Simulation summary

In the lab, NiAl (CsCl structure (B2), Pm-3m) shows a work function of 4.81 eV ((110) face, photoemission low-energy cutoff). With DFT-PBE, we obtain for the (10-10) surface of NiAl (space group R-3m) (3.9 Å film) a work function of 4.56 eV.